| formula | space group | case | functional | remark | volume [Å³ per atom] | expt. |
|---|---|---|---|---|---|---|
| Ta3NbO10 | Pmm2 | -1% biaxial strain in the (100) plane | DFT-PBE | - | 12.5 | - |
| B2 AgMg | - | - | DFT-PBE | doubtful | 18.5 | volume = 18.00 Å³/atom (diffraction) |
| IrRhPd2 | C2/m, No. 12 | uniaxial [001] strain of -3% | MACE-MPA-0 (machine-learned potential) | - | 14.5 | - |
| h-tungstia | P6/mmm, No. 191 | - | DFT-PBE | - | 15.3 | volume = 14.99 Å³/atom (diffraction) |
| Hf4NbN5 | I4/mmm, No. 139 | +2.4% (100) biaxial strain | PET-OMat-S (machine-learned potential) | - | 11.9 | - |
| elpasolite (dipotassium sodium aluminum hexafluoride) | - | - | DFT-r2SCAN | - | 13.2 | volume = 13.36 Å³/atom (diffraction) |
| LiInO2 (lithium indate) | R-3m, No. 166 | uniaxial [0001] strain of +1.5% | PBE+D3(BJ) | - | 11.2 | - |
| HfTiSe4 | P-3m1, No. 164 | - | PBE+D3(BJ) | - | 22.4 | - |
| Hf4CoCu | C2/m, No. 12 | - | DFT-PBE | - | 18.3 | - |
| nitrate of potash-IV | - | +3% (001) biaxial strain | DFT (LDA) | - | 14.2 | unstrained KNO3 (Pnma): volume = 15.96 Å³/atom (298 K, diffraction) |
| PdPt2Co3O6 | C2/m | +2.4% biaxial strain in the (001) plane | DFT-PBEsol | - | 10.4 | - |
| HfRh3 | Pm-3m | - | DFT-PBE | - | 15.4 | volume = 14.96 Å³/atom (diffraction) |
| ZnSe (zinc monoselenide) | - | -0.5% (001) biaxial strain | PET-OMat-S (machine-learned potential) | - | 23.5 | unstrained ZnSe (F-43m): volume = 22.55 Å³/atom (diffraction) |
| AgLiTa2O6 | Cmmm, No. 65 | - | rSCAN | - | 11.8 | - |
| Ta2O5 (ditantalum pentoxide) | Pmm2, No. 25 | - | DFT-PBEsol | - | 12.4 | Ta2O5 (Pmmm): volume = 12.73 Å³/atom (diffraction) |
| CuTlO2 | P6_3/mmc, No. 194 | - | PET-MAD-S 1.6 (machine-learned potential) | - | 15.3 | - |